Simulation summary

AuBa3Ca [Pm-3m], neutral point defect Ba_i, 35-atom cell, from the pure elements by HSE06 (remark: doubtful: it includes the strain energy of another functional's geometry) → energy of formation -0.10 eV
Ba2CuGe4Pt3 [C222], point defect Al_Pt (4-fold site), 1 in 9 by HSE06 → substitution energy E_sub 0.67 eV
LuVO4 [C2/c], Ga substituting for V, 1 in 4 by PBEsol → theoretical widest band gap in the vicinity of the Fermi level 2.248 eV, theoretical E_LUMO − E_HOMO 0.000 eV; vs measured: undoped LuVO4 (I41/amd): band gap 3.76 eV (optical absorption)
ClHfSe2Tl (100) [P21/m], 8.2 Å film by HSE12 → theoretical lowest direct bandgap 2.658 eV
Bi2NaNbO6 (010) [P21/c], 12.1 Å film by HSE06 → theoretical band gap 3.85 eV
Au2BaInZn [I-4m2] by r2SCAN → length of lattice vector a 4.534 angstrom, unit cell dimension c 12.01 angstrom, calculated density 9.570 g/cm^3, ⟨d_NN⟩ 2.908 angstrom, separation of the closest pair of atoms 2.757 angstrom
Sc2FePt [Fm-3m], neutral Fe vacancy, 32-atom cell by r2SCAN → electronic DOS in a window of about ±0.4 eV centered on the Fermi energy 0.859 states/eV per atom, degree of spin polarisation around E_F -44.66 %, largest atomic spin magnetic moment 1.632 Bohr magnetons
ordered Mg0.25Zn0.75Se0.75Te0.25 (11-20) [R3m], 4.1 Å film by HSE06 → ionization potential 6.39 eV